DyZn3 (Pnma): theory against experiment

Volume. In the lab it is 18.53 Å³/atom (diffraction). Calculations give 17.86 Å³/atom with DFT (r2SCAN).